First-principles data

Q: What does optB88-vdW give for C1 Nb1 Zr1 (R3m)?
A: The calculated VBM–CBM gap is 0.00 eV.

In the lab, Zr2Fe (I4/mcm) shows a band gap of 0 eV (a metal, no gap).
Q: What does PBEsol give for Zr2Fe (I4/mcm)?
A: The calculated VBM–CBM gap is 0.00 eV.